DFT results

Ta2O5 (I4/mmm), at 5 GPa; DFT-PBE; calculated smallest direct gap: 1.790 eV [lab value: Ta2O5 (Amm2) at ambient pressure: band gap 4.0 eV (powder, diffuse reflectance)]
GaBAs2 (P-4m2); HSE06@PBE; calculated smallest direct gap: 1.386 eV
Ca2GaTaN4 (P4mm), on the lattice of Sr2GaTaN4; revPBE; calculated smallest direct gap: 1.398 eV
α-V2O5 (Pmmn); DFT (LDA) (remark: doubtful: it relaxed to a cell whose proportions differ from the given one's by over 8%); calculated smallest direct gap: 1.827 eV [lab value: smallest direct gap 2.3 eV (powder, diffuse reflectance)]
ordered In0.5Ga0.5N (P3m1), on the lattice of InAlN2; HSEsol; calculated smallest direct gap: 1.541 eV [lab value: In0.5Ga0.5N (alloy, wurtzite, P63mc): band gap 1.75 eV (film, 295 K, optical absorption)]
ordered Ba0.5Sr0.5HfO3 (P4/mmm), +2.25% shear strain between [001] and [110]; GLLB-SC; calculated smallest direct gap: 6.755 eV
HI (Cmc2_1); rev-vdW-DF2; calculated smallest direct gap: 3.729 eV
Ge2As2Te5 (P-3m1), +1.6% biaxial strain in the (0001) plane; rev-vdW-DF2; calculated smallest direct gap: 0.340 eV
rutile (TiO2); DFT-HSE06; calculated smallest direct gap: 3.436 eV [lab value: smallest direct gap 3.2 eV (rutile)]
Al3As2Sb (Imm2); DFT-HSE06; calculated smallest direct gap: 1.788 eV
ordered GeS0.25Se0.75 (Pm), +3.6% biaxial strain in the (001) plane, other dimensions held; rev-vdW-DF2; calculated smallest direct gap: 1.016 eV
zinc-blende CdTe; DFT-HSE06; calculated smallest direct gap: 1.365 eV [lab value: band gap 1.4 eV (zincblende)]